How well do first-principles methods describe CaNi2As2 (I4/mmm)?

Band gap. Calculations give 0.00 eV with PBE, 0.00 eV with PW91, 0.00 eV with r2SCAN, 0.00 eV with RPBE, 0.00 eV with SCAN, 0.00 eV with LDA, 0.00 eV with LAK, 0.00 eV with r²SCAN+rVV10, 0.00 eV with PBEsol, 0.00 eV with vdW-DF, 0.00 eV with PBEsol+DMFT, 0.00 eV with HSE06, 0.00 eV with revTPSS and 0.00 eV with MS-B86bl. Measurements give 0 eV (a metal, no gap).

Lattice constant c. Calculations give 10.01 Å with PBE, 9.847 Å with PBEsol and 9.941 Å with r2SCAN. Experiment gives 9.921 Å (collapsed-tetragonal ThCr2Si2-type, single crystal, 300 K, single-crystal XRD) and 9.9 Å.

Plasma energy. Calculations give 4.85 eV with r2SCAN, 4.71 eV with PBE, from the Fermi surface, 4.85 eV with r²SCAN, from the Fermi surface, 4.84 eV with r²SCAN, from the optical spectrum and 4.808 eV with PBEsol. Measurements give 4.34 eV (single crystal, in the basal plane, 300 K, ab-plane reflectance).

Lattice constant a. Calculations give 4.053 Å with r2SCAN, 4.036 Å with PBEsol and 4.102 Å with PBE. Experiment gives 4.053 Å and 4.055 Å (collapsed-tetragonal ThCr2Si2-type, single crystal, 300 K, single-crystal XRD).